Calculated properties

willemite-II Si3N4 (I-43d) / PBE+D3 / calculated min. direct gap 4.299 eV; vs experimental value: Si3N4 (cubic spinel, Fd-3m): band gap 4.8 eV (powder, soft X-ray absorption and emission spectroscopy)
Ag$_3$Zn$_3$Ge$_2$ (Pmm2, No. 25), +0.8% isotropic strain within the (001) plane / DFT (PBE) / mean atomic volume 17 A^3/atom
HfZr$_3$O$_8$ (Pmm2, No. 25), ε$_{biax}$ = +3% in the (001) plane, all other strains zero / DFT (PBE) / calculated energy band gap 3.6 eV
YAlO$_3$ (R32, No. 155) / MACE-MPA-0 (machine-learned potential) / compression modulus 174 GPa; vs experimental value: YAlO3 (GdFeO3-type perovskite, Pnma): bulk modulus 192 GPa (isothermal, from high-pressure compression)
heazlewoodite (Ni$_3$S$_2$) / DFT (PBE) / electronic density of states near the Fermi level (within about 0.2 eV) 0.388 states/eV per atom
ScInN2 (P3m1), -0.75% biaxial strain in the (0001) plane / PET-OMat-S+D3(BJ) (machine-learned potential) / total energy per atom referenced to zero strain 1.137 meV/atom / mean in-plane normal stress in the tension-positive convention -1.682 GPa
O3-NaVO$_2$, +3% isotropic strain within the (001) plane / DFT (r2SCAN) (remark: not the ground state) / magnetization M 0.5 μ_B/atom
Hg5S2SeTe2 (I4mm) / MS2 / electronic density of states near the Fermi level (within about 0.2 eV) 0.459 states/eV per atom
Ga$_2$NAs (R3m, No. 160) / DFT (PBE) / mean atomic volume 17 A^3/atom
BaTiO$_3$ (Amm2, No. 38) / GW (G0W0 from LDA) / calculated energy band gap 4.1 eV; vs experimental value: BaTiO3 (perovskite, P4mm): band gap 3.3 eV (approximate)
Cs$_2$SiCl$_2$F$_4$ (I4/mmm, No. 139), +0.5% isotropic strain within the (110) plane / vdW-DF-C09 / hole conductivity effective mass (directional harmonic mean) 1.862 mₑ / total energy per atom referenced to zero strain 0.122 meV/atom / mean in-plane normal stress in the tension-positive convention 0.180 GPa
In$_4$Se$_3$S (P$\bar{6}$m2, No. 187) / PET-MAD-S 1.6+D3(BJ) (machine-learned potential) / mean atomic volume 28 A^3/atom
Mg3Hf2O7 (Cmc21), +4.5% biaxial strain in the (001) plane / PBE0@PBE / calculated energy band gap 6.1 eV
MgIn (Pm-3m) / DFT (PBEsol) / crystallographic density D$_x$ 5.089 g/cm^3 / mean distance to the closest neighbouring atom 3.089 Å / a 3.567 Å / average distance from the In site to its 8 nearest neighbors 3.089 Å
NbTiCSi (P4/mmm, No. 123), P = 3 GPa / DFT (PBE) / electronic density of states near the Fermi level (within about 0.2 eV) 0.441 states/eV per atom / mean carrier speed at the Fermi energy 4.884 10⁵ m/s
As$_2$S$_3$ (P$\bar{1}$, No. 2), -0.75% uniaxial strain parallel to [100] / DFT (LDA) / electron band mass 0.56 mₑ
Fe$_6$SnAs (P$\bar{6}$m2, No. 187), -1% isotropic strain within the (0001) plane / DFT (PBE) / mean atomic volume 13 A^3/atom
LiZnSb (P4/nmm, No. 129), +1.5% isotropic strain within the (100) plane / DFT (PBE) / mean atomic volume 21 A^3/atom
LiMg$_2$Pt (Fm$\bar{3}$m, No. 225), +2% isotropic strain within the (111) plane / TPSS / electronic density of states near the Fermi level (within about 0.2 eV) 0.371 states/eV per atom / mean carrier speed at the Fermi energy 8.162 10⁵ m/s
NaInBr4 (P3m1) / r²SCAN+D4 / softest optical mode frequency at q = 0 (negative if unstable) 36.76 cm^-1
GaPO$_4$ (I$\bar{4}$, No. 82) / DFT (PBEsol) (remark: doubtful: it includes the strain energy of another functional's geometry) / total energy with respect to the C2221 structure -2.70 meV/atom
LiBiTiSnO$_6$ (R3, No. 146), +0.75% uniaxial strain parallel to [11$\bar{2}$0] / DFT (PBEsol) / mean atomic volume 12 A^3/atom
Ga6TeSe2S3, sheet / HSE06@PBE / calculated energy band gap 2.7 eV
FePtNi$_2$ (R$\bar{3}$m, No. 166), +0.5% uniaxial strain parallel to [0001] / SevenNet-l3i5 (machine-learned potential) / total energy per atom referenced to zero strain 0.270 meV/atom / axial stress under uniaxial loading (tensile positive) 1.365 GPa